Crystal; Symmetry; System; observed; Functional; Remark; Volume [Å³/atom]
Lu2NAs; P3m1, no. 156; -; -; GGA-PBEsol; -; 22.3
zirconium disulfide; P42/nmc, no. 137; -; -; r²SCAN; -; 20.8
CrMoN2; P63/mmc, no. 194; -; -; GGA-PBE; doubtful; 9.2
sodium hydrogen selenate; P21/c, no. 14; -1.2% uniaxial deformation along [001]; unstrained NaHSeO4 (P21/c): volume 13.01 Å³/atom (diffraction); GGA-PBE; -; 13.9
CSi5N8; I-4; -; -; GFN1-xTB (tight binding); -; 9.5
Mg3Zn3S5Se; P3m1, no. 156; -0.75% uniaxial deformation along [11-20]; -; PET-MAD-S 1.6 (machine-learned potential); -; 21.6
rock-salt ScS; Fm-3m; -; volume 17.23 Å³/atom (diffraction); r2SCAN+SOC; -; 17.7
HfW5N6; P-31m; -; -; PET-OMat-S (machine-learned potential); -; 10.5
KLaSTe; R3m; -; -; LDA; -; 31.2
rhombohedral bismuth; R-3m, no. 166; -; volume 35.38 Å³/atom (diffraction); PET-MAD-S 1.6 (machine-learned potential); -; 36.8
CsRbPb2Br6; P4/mmm, no. 123; -; -; MACE-MPA-0+D3(BJ) (machine-learned potential); -; 41.7
Cr3Ru3P2; Pm; +2% biaxial strain in the (010) plane; -; PET-MAD-S 1.6 (machine-learned potential); -; 12.9
cubic Laves phase TiCo2; -; -; volume 12.55 Å³/atom (diffraction); EAM (force field); -; 13.1
ordered Ga0.5Sc0.5N; R-3m, no. 166; -; -; GGA-PBEsol; -; 10.3
CsCl-type InRh; -; -; volume 16.32 Å³/atom (diffraction); r²SCAN; -; 16.5
MgZn5Te6; R3; -; -; GGA-PBEsol; -; 28.7
RuGe; Pm-3m; -; -; LDA; -; 13.3
Zr2OsCu; P4/mmm, no. 123; -1.6% uniaxial deformation along [110]; -; GGA-PBE; -; 17.6
B20 cobalt monosilicide; P213, no. 198; biaxially strained by +1.5% in the (001) plane; -; PET-MAD-S 1.6 (machine-learned potential); -; 10.7
ScTlS2; P63/mmc, no. 194; -; -; r²SCAN; -; 23.3
α-Ta2C; P-3m1; -; volume 13.77 Å³/atom (293 K, diffraction); GGA-PBEsol; -; 13.6
beryllium silicon nitride; P-6m2, no. 187; -; BeSiN2 (Pna21): volume 8.36 Å³/atom (diffraction); LDA; -; 9.2
GaSc2B3Sb6; P3m1, no. 156; -; -; PET-MAD-S 1.6 (machine-learned potential); -; 23.5
Ga5AlN6; P3m1, no. 156; biaxially strained by +1.2% in the (0001) plane; -; GGA-PBEsol; -; 11.4